Simulation summary

Within DFT-HSE06, rock-salt RbCl (Fm-3m, cubic) is found to have a volume of 36.9 Å³/atom. In the lab, it shows a volume of 35.63 Å³/atom (diffraction).
InI (Cmcm, orthorhombic) was studied in revPBE+D3, where its formation energy equals -0.46 eV/atom. As measured, InI (Cmcm) has a formation enthalpy of -116.3 kJ/mol (298 K).